Calculated properties

With PET-OMat-S (machine-learned potential), we obtain for MgHg5SeTe5 in No. 156 a Voigt–Reuss–Hill shear modulus of 14.37 GPa, a VRH Young's modulus of 37.58 GPa, a second-order elastic constant C11 of 55.84 GPa, a second-order elastic constant C12 of 21.86 GPa, a second-order elastic constant C13 of 19.45 GPa and a second-order elastic constant C33 of 59.58 GPa.
With DFT-r2SCAN, we obtain for Hf2FeCo3 in No. 194 a mass density of 11.73 g cm⁻³, a nearest-neighbor distance averaged over all atoms of 2.544 angstrom, an a-axis lattice constant of 4.982 angstrom, a cell parameter along the c axis of 7.770 angstrom and an average Fe-site bond length (6 nearest neighbors) of 2.429 angstrom.
Calculations on Ta6W5Ru in No. 71 with DFT-r2SCAN yield a DOS near EF (about ±0.4 eV) of 0.538 states/eV per atom.
With DFT-HSE06, we obtain for CsBrCl2 in No. 194 (+1% equibiaxial strain in (0001)) a calculated bandgap of 4.01 eV.
With r2SCAN+D3(BJ), we obtain for C7H3ClN2O2 in P-1 a cell volume per atom of 12.2 A^3/atom. Experimentally, C7H3ClN2O2 (P-1) has a volume of 12.91 Å³/atom (294 K, diffraction).
Calculations on TlCaSbCl6 in No. 149 with DFT-HSE06 yield a calculated smallest valence-to-conduction band gap at the same k-point of 4.154 eV and a harmonic mean of the directional hole effective masses of 1.522 mₑ.
Calculations on Ag2CdBr2I2 in No. 1 with PET-OMat-S (machine-learned potential) yield a cell volume per atom of 37.1 A^3/atom.
With GLLB-SC, we obtain for Cs2Mg2KTlTe4 in No. 8 a calculated smallest valence-to-conduction band gap at the same k-point of 3.759 eV.
Calculations on Ru2RhNi2Ga5 in No. 166 (-1% strain applied along the [0001] axis) with rSCAN yield a calculated bandgap of 0.00 eV.
Calculations on Cu2HgSnTe4 in Aem2 with DFT (LDA) (remark: doubtful: it includes the strain energy of another functional's geometry) yield a configurational energy (I-42m ordering taken as zero) of 8.725 meV per atom.
With DFT-r2SCAN, we obtain for MnPt4Zn in No. 123 (remark: not the ground state) a magnetization M of 0.74 μB per atom.
Calculations on In2TiBr2I4 in No. 12 with DFT-r2SCAN yield a calculated smallest valence-to-conduction band gap at the same k-point of 1.100 eV.
Calculations on MnCN2 in No. 194 with DFT-PBEsol (remark: not the ground state) yield a second-order elastic constant C44 of 14.23 GPa, a maximum atom-resolved spin moment of 4.218 μB and a Poisson's ratio (Hill) of 0.335.
With DFT-PBEsol, we obtain for Cs2ThI6 in Fm-3m a formation energy from the elements of -1.62 eV per atom.
Calculations on Ni4Cd3Al in No. 139 with MACE-MPA-0 (machine-learned potential) yield a softest optical mode frequency at q = 0 (negative if unstable) of 73.63 cm⁻¹.
With DFT-PBEsol, we obtain for ScRu2Co in No. 123 a magnetization M of 0.13 μB per atom.